PW91 gives rutile tin dioxide (-1.5% isotropic strain within the (001) plane) (remark: without LO-TO splitting) a highest Γ-point phonon frequency of 725 cm⁻¹. Experiment gives unstrained SnO2 (rutile, P42/mnm) a highest zone-centre phonon of 779.2 cm⁻¹ (powder, Raman).